DFT results

Formula	Symmetry	Case	Method	Remark	Result	observed
HfTiNi2Sn2	Pmn21	-	RPBE	-	calculated width of the largest electronic gap close to EF 0.396 eV; calculated occupied-unoccupied gap 0.396 eV	-
Ga₂PAs	P3m1	-	HSEsol	-	calculated width of the largest electronic gap close to EF 1.737 eV; calculated occupied-unoccupied gap 1.737 eV	GaP0.5As0.5 (alloy, F-43m): band gap = 2.05 eV
ZnCdS₂	P3m1	-	HSE06@PBE	-	calculated width of the largest electronic gap close to EF 2.429 eV; calculated occupied-unoccupied gap 2.429 eV	-
NaLi3H8N4	I-4	-	r²SCANh	-	calculated width of the largest electronic gap close to EF 3.986 eV; calculated occupied-unoccupied gap 3.986 eV	-
Bi2FeAlO6	R3	Pb substituting for Bi (site 2 of 2), 1 in 8	B3LYP	not the ground state	calculated width of the largest electronic gap close to EF 2.569 eV; calculated occupied-unoccupied gap 0.000 eV; M_tot per cell 19 μ_B; largest single-site spin moment (m_max) 4.130 μ_B	-
AlBi₃O₆	R3	bismuth-site germanium (Ge_Bi) (site 3 of 3), 1-in-9 replacement	revPBE	-	calculated width of the largest electronic gap close to EF 1.858 eV; calculated occupied-unoccupied gap 0.451 eV	-
CsAlO2	Fd-3m	-	HSE06@PBE	-	calculated width of the largest electronic gap close to EF 5.957 eV; calculated occupied-unoccupied gap 5.957 eV	-
ZrSiC₂	P3m1	-	PBE0@PBE	-	calculated width of the largest electronic gap close to EF 2.275 eV; calculated occupied-unoccupied gap 2.275 eV	-
Ta₂SrBa₃O₉	P3̄m1	neutral oxygen monovacancy (V_O) (6-fold site), 30-atom host supercell	r²SCANh	-	calculated width of the largest electronic gap close to EF 2.950 eV; calculated occupied-unoccupied gap 1.002 eV	-
Cu₄BN₂Cl	P4/mmm	neutral boron monovacancy (V_B), 32-atom host supercell	HSE06	doubtful: the moment doesn't fit the electron count, so bands are partly filled on this k-mesh	calculated width of the largest electronic gap close to EF 0.811 eV; calculated occupied-unoccupied gap 0.000 eV; M_tot per cell 2 μ_B; largest single-site spin moment (m_max) 0.577 μ_B	-
vacancy-ordered double perovskite SnCs₂Cl₆	Fm3̄m	-	HSE06@PBE	-	calculated width of the largest electronic gap close to EF 4.008 eV; calculated occupied-unoccupied gap 4.008 eV	optical gap = 3.97 eV (cubic vacancy-ordered double perovskite, powder, UV-visible reflectance/absorption)
CdMgI₄	-	atomically thin sheet	HSE06	-	calculated width of the largest electronic gap close to EF 3.392 eV; calculated occupied-unoccupied gap 3.392 eV	-